{"formula": "ordered Mg0.5Zn0.5O", "sg": "I4_1/amd, no. 141", "xc": "HSE12s", "calculated electronic band gap [eV]": 4.16, "experimental value": "Mg0.5Zn0.5O (alloy, P63mc): band gap 4.5 eV (film)"}
{"formula": "Sn2Ru", "sg": "I4/mcm, no. 140", "case": "+2% (110) biaxial strain", "xc": "DFT-r2SCAN", "calculated electronic band gap [eV]": 0.00}
{"formula": "SiAsS", "sg": "P-1, no. 2", "case": "under uniaxial strain of -1.2% in the [100] direction", "xc": "DD-r2SCANH", "calculated electronic band gap [eV]": 2.36}
{"formula": "GaCdPdBa", "sg": "R3m, no. 160", "case": "under uniaxial strain of +2% in the [0001] direction", "xc": "DFT-HSE06", "calculated electronic band gap [eV]": 0.00}
{"formula": "Bi3Cs4SbN4", "sg": "Cm, no. 8", "xc": "DFT-HSE06", "remark": "doubtful: it relaxed to a cell whose proportions differ from the given one's by over 8%", "calculated electronic band gap [eV]": 0.00}
{"formula": "ordered W0.5Mo1.5Nb", "sg": "Amm2, no. 38", "xc": "HSE12s", "calculated electronic band gap [eV]": 0.00}
{"formula": "NbWTa2C2", "sg": "Pm, no. 6", "xc": "DFT (LDA)", "calculated electronic band gap [eV]": 0.00}
{"formula": "Al2S3 (aluminium sulfide)", "sg": "Imm2, no. 44", "case": "lattice parameters set to Al2Se3 values", "xc": "DFT-PBEsol", "calculated electronic band gap [eV]": 2.08, "experimental value": "unstrained Al2S3 (α, P61): band gap 4.1 eV (300 K)"}
{"formula": "Ga3CuSr", "sg": "I4mm, no. 107", "xc": "DFT-HSE06", "calculated electronic band gap [eV]": 0.00}
{"formula": "MgMoO4 (magnesium molybdate)", "sg": "C2/c, no. 15", "xc": "DFT-HSE06", "calculated electronic band gap [eV]": 4.42, "experimental value": "MgMoO4 (C2/m): band gap 4.97 eV (single crystal, optical absorption edge)"}
{"formula": "Ga4Al2As3Sb3", "sg": "P3m1, no. 156", "xc": "DFT-PBEsol", "calculated electronic band gap [eV]": 0.00}
{"formula": "ZnAg2GeSe2Te2", "sg": "C2, no. 5", "xc": "DFT (LDA)", "calculated electronic band gap [eV]": 0.00}
{"formula": "Ba2SnPb3O6", "sg": "P1", "xc": "DD-RSH-CAM", "calculated electronic band gap [eV]": 2.86}
{"formula": "HfV3Pt4", "sg": "I4mm", "xc": "OFR2", "calculated electronic band gap [eV]": 0.00}
{"formula": "1T-titanium diselenide", "case": "under uniaxial strain of +2.4% in the [11-20] direction", "xc": "HSE06+D3(BJ)", "calculated electronic band gap [eV]": 0.00, "experimental value": "unstrained TiSe2 (1T, normal state (1x1x1), P-3m1): band gap 0.08 eV (300 K, ARPES)"}
{"formula": "KSrBiI6", "sg": "P312", "xc": "DFT-r2SCAN", "calculated electronic band gap [eV]": 3.24}
{"formula": "CsI2", "sg": "C2/m, no. 12", "xc": "DFT-r2SCAN", "calculated electronic band gap [eV]": 1.86}
{"formula": "CsLiSnF6", "sg": "P312", "xc": "DFT-HSE06", "calculated electronic band gap [eV]": 7.79}
{"formula": "Na2RbAs", "sg": "Fm-3m, no. 225", "xc": "r2SCANh", "calculated electronic band gap [eV]": 1.58}
{"formula": "CuZn3", "sg": "P6_3/mmc, no. 194", "xc": "HSEsol+SOC", "calculated electronic band gap [eV]": 0.00}
{"formula": "RbY2InS4", "sg": "P-6m2", "case": "-2% biaxial strain in the (11-20) plane", "xc": "DFT-r2SCAN", "calculated electronic band gap [eV]": 1.79}
{"formula": "Al2CO", "sg": "R-3m", "case": "+2.25% biaxial strain in the (10-10) plane, other dimensions held", "xc": "GW (G₀W₀@r2SCAN)", "calculated electronic band gap [eV]": 1.85}
{"formula": "Zn2MgO3", "sg": "I-4m2, no. 119", "case": "-2.25% (110) biaxial strain", "xc": "BLYP", "calculated electronic band gap [eV]": 1.64, "experimental value": "Zn2MgO3 (alloy, P63mc): band gap 3.99 eV (film, optical transmission)"}
{"formula": "CdMg5O6", "sg": "P-3m1, no. 164", "case": "lattice parameters set to Mg5ZnO6 values", "xc": "DD-r2SCANH", "calculated electronic band gap [eV]": 6.07}